DFT results

cubic ZrNi2Sn (space group Fm-3m, cubic) was studied in LDA, where its density of states within about 0.2 eV of the Fermi level equals 0.549 states/eV per atom and its mean Fermi velocity equals 3.901 10⁵ m/s.

Measurements on VSe (P63/mmc) find a volume of 16.59 Å³/atom (diffraction). Within SevenNet-0 (machine-learned potential), VSe (space group P63/mmc) (remark: not the ground state) is found to have a volume of 18 Å³ per atom.

Measurements on unstrained Rb2PtC2 (P-3m1) find a highest zone-centre phonon of 1833 cm⁻¹ (powder, Raman). Within PBEsol, trigonal Rb2PtC2 (space group P-3m1, trigonal) ((0001) biaxial strain, ε = +3%) (remark: without LO-TO splitting) is found to have a highest zone-center phonon of 1780 cm⁻¹.

Within LDA, BAlN2 (space group R-3m) is found to have a theoretical band gap of 2.9 eV.